Cd3Zn5S6Se2 (P3m1, trigonal) by HSE06 hybrid DFT -> calculated band gap E_g 1.84 eV
tin lead silicide (SnPb6Si) (Amm2, orthorhombic) by HSE06 hybrid DFT -> calculated band gap E_g 0.00 eV
Ruddlesden-Popper Sr2SnO4 (I4/mmm, tetragonal) by HSE06 hybrid DFT -> calculated band gap E_g 4.53 eV [expt.: Sr2SnO4 (Cmce): optical gap 4.6 eV (roughly, at an unstated temperature, by optical absorption)]
Hf2CoIn intermetallic (P4/mmm, tetragonal), spins alternating (001) planes by HISS -> calculated band gap E_g 0.00 eV
YAsS (Pnma) by r2SCAN meta-GGA -> calculated band gap E_g 0.00 eV
Cr4PdAlS8 (F-43m), spins up-up-down-down by HSE06 hybrid DFT -> calculated band gap E_g 0.00 eV
zirconium selenide (ZrSe3) (P21/m, monoclinic), +2% biaxial strain in the (001) plane by r²SCAN+D3(BJ) -> calculated band gap E_g 0.83 eV [expt.: unstrained ZrSe3 (ZrSe3 type, P21/m): optical gap 1.25 eV]
tin mercury sulfide (SnHgS2) (P3m1, trigonal), at 2 GPa by HSE06@PBE -> calculated band gap E_g 1.06 eV
chromium aluminum phosphide (Cr6AlP) (Pm-3, cubic) by HSEsol -> calculated band gap E_g 0.00 eV
ScAgNiGa intermetallic (P-3m1, trigonal) by r2SCAN meta-GGA -> calculated band gap E_g 0.00 eV
W2CrMn intermetallic (Fm-3m, cubic), on the lattice of Nb2CrMn by SCAN+rVV10 -> calculated band gap E_g 0.00 eV
G-phase MnAl12, at 5 GPa by HSE06 hybrid DFT -> calculated band gap E_g 0.00 eV
tin indium telluride (Sn2In2Te5) (P3m1, trigonal), P3m1 order with 36% unlike pairs by HSE06 hybrid DFT -> calculated band gap E_g 0.00 eV
calomel (HgCl) by evGW@r²SCAN -> calculated band gap E_g 4.98 eV [expt.: band gap 3.5 eV]
hafnium tin oxide (Hf2SnO) (Fdd2, orthorhombic) by DFT (PBEsol) -> calculated band gap E_g 0.00 eV
indium gallium zinc oxide (InGaZnO4) (R3m, rhombohedral) by DSH -> calculated band gap E_g 4.10 eV [expt.: InGaZnO4 (phase not stated): band gap 3.4 eV]